Calculated properties

1. B2 RuAl, (001)-plane biaxial strain: +2.4%, cell clamped out of plane: DFT (PBEsol) (remark: doubtful) E$_{strained}$ − E$_{unstrained}$ 21.89 meV per atom
2. ordered In$_{0.4}$Ga$_{0.2}$Al$_{0.4}$As (R3m, no. 160), biaxially strained by -3% in the (11$\bar{2}$0) plane: PBE+D3(BJ) E$_{strained}$ − E$_{unstrained}$ 18.43 meV per atom, avg. in-plane stress (+ = tension) -3.938 GPa
3. NiAg (P$\bar{6}$m2, no. 187): DFT (LDA) (remark: doubtful) average DOS within approximately ±0.2 eV of the Fermi level 0.987 states/eV per atom, spin polarization around the Fermi energy -34.37 %
4. In$_{2}$ZnGe (Cmcm, no. 63): DFT (PBE) (remark: doubtful) average DOS within approximately ±0.2 eV of the Fermi level 0.370 states/eV per atom
5. CaCu3Zn2 (Cmmm), -3% biaxial strain in the (010) plane: DFT (PBE) (remark: doubtful) strain along the (010) plane normal 3.210 %
6. pyrite-type AuSb$_{2}$: DFT (r2SCAN) (remark: doubtful) average DOS within approximately ±0.4 eV of the Fermi level 0.452 states/eV per atom
7. B2 TiPt: DFT (PBE) V/N 16 Å³/atom [lab value: volume = 16.26 Å³/atom (diffraction)]
8. YScGaN$_{3}$ (P3m1, no. 156), (0001)-plane biaxial strain: -3.6%, cell clamped out of plane: DFT (PBEsol) frequency of the lowest Γ-point optical mode (negative values denote imaginary frequencies) 117.0 cm^-1, mean clamped-ion dielectric constant 10.09, zero-frequency electronic refractive index (directional average) 3.177
9. GeSi$_{2}$O$_{6}$ (C222, no. 21): DFT (PBE) cell parameter a 5.168 Å, cell parameter along the b axis 9.102 Å, c-axis lattice parameter 5.698 Å, crystal density 2.785 g/cm^3, mean distance to the closest neighbouring atom 1.638 Å
10. Co$_{2}$PdPt (P2$_{1}$/m, no. 11): EAM (force field) Voigt–Reuss–Hill shear modulus 60.21 GPa, VRH-averaged elastic modulus E 165.5 GPa, ν$_{H}$ 0.374, polycrystalline longitudinal sound velocity 4.727 km s⁻¹, aggregate shear-wave velocity V$_{S}$ 2.121 km s⁻¹, θ$_{D}$^el 302.9 K
11. ThFe$_{2}$ (Fd$\bar{3}$m, no. 227), antiferromagnetic order between adjacent (001) planes: DFT (r2SCAN) (remark: doubtful: it includes the strain energy of another functional's geometry) energy relative to the ferromagnetically initialized state 272.0 meV per Fe atom
12. IrPt (Cmmm, no. 65): DFT (PBEsol) formation enthalpy 0.2 eV per atom
13. ordered Ga$_{0.5}$Al$_{0.5}$P$_{0.5}$Sb$_{0.5}$ (P3m1, no. 156): HSE03 computed E$_{gap}$ 0.0 eV
14. TiPtS2Se2 (P-3m1), +1% biaxial strain in the (0001) plane: rev-vdW-DF2 V/N 21 Å³/atom
15. SiO$_{2}$ (Fddd, no. 70), biaxially strained by -0.5% in the (001) plane: PET-OMAD-S (machine-learned potential) V/N 14 Å³/atom [lab value: unstrained SiO2 (P3221): volume = 13.03 Å³/atom (diffraction)]
16. Ga3Al2BN6 (Cm): DFT (PBEsol) formation enthalpy -0.9 eV per atom
17. Be$_{5}$Sc (P6/mmm, no. 191): RPBE V/N 11 Å³/atom
18. ordered GaSb$_{0.75}$P$_{0.25}$ (P$\bar{4}$3m, no. 215): WC (remark: doubtful) average DOS within approximately ±0.2 eV of the Fermi level 0.027 states/eV per atom
19. w-BN (P6$_{3}$mc, no. 186): PBEsol0 computed lowest direct band-gap energy E$_{dir}$ 10.66 eV [lab value: BN (hexagonal (h-BN), P63/mmc): smallest direct gap = 6.4 eV (film, 300 K, photocurrent spectroscopy)]
20. GeBi$_{2}$Te$_{4}$, atomically thin sheet: DFT (r2SCAN) cell parameter a 4.319 Å, mean distance to the closest neighbouring atom 3.022 Å, geometric thickness (center to center of the outermost atoms) 11.34 Å, minimum first-shell distance around Ge 2.839 Å, first-shell Ge bond distance (max.) 2.839 Å
21. Hf$_{2}$TiS$_{6}$ (P$\bar{3}$m1, no. 164), biaxially strained by -0.8% in the (0001) plane: PBE+D3(BJ) V/N 20 Å³/atom
22. LiBiO$_{3}$ (C2/m, no. 12): DFT (PBEsol) (remark: without LO-TO splitting) highest optical phonon frequency at Γ 561 cm^-1
23. Mg$_{3}$CuO$_{4}$ (Pm$\bar{3}$m, no. 221): DFT (PBE) average DOS within approximately ±0.2 eV of the Fermi level 0.173 states/eV per atom
24. ordered Cd$_{0.5}$Hg$_{0.5}$Se (R3m, no. 160): DFT (r2SCAN) formation enthalpy -0.5 eV per atom
25. ordered Ga$_{0.5}$Al$_{0.5}$BN$_{2}$ (Amm2, no. 38), +2% [100] uniaxial strain, lateral dimensions fixed: DFT (PBEsol) (remark: doubtful) m$_{e}$* 0.47 mₑ
26. Ga2LuAlO6 (R3), +2% uniaxial strain along [0001], other dimensions held: DFT (r2SCAN) directionally averaged hole effective mass (harmonic mean) 2.153 mₑ
27. VRuSi (F-43m): DFT (PBEsol) average DOS within approximately ±0.2 eV of the Fermi level 1.485 states/eV per atom, average Fermi velocity 2.312 10⁵ m/s, intraband plasma frequency ω$_{p}$ (isotropic average) 4.330 eV, (ρλ)_avg over directions 7.392 10⁻¹⁶ Ω m², Voigt–Reuss–Hill shear modulus 38.61 GPa, VRH-averaged elastic modulus E 108.8 GPa
28. Al$_{3}$Ge$_{2}$ (P4/mbm, no. 127): TPSS V/N 18 Å³/atom
29. SnPtS$_{4}$, atomically thin sheet: HSE06@PBE VBM depth below vacuum 6.7 eV
30. Ga$_{3}$PAsSb (P3m1, no. 156), biaxially strained by -0.75% in the (0001) plane: DFT (PBEsol) strain along the (0001) plane normal 0.353 %
31. Pb2TeS (Fmmm): PET-OMat-S (machine-learned potential) V/N 30 Å³/atom
32. Ga$_{2}$AlAs$_{2}$Sb (Cm, no. 8): PBE+D3 V/N 25 Å³/atom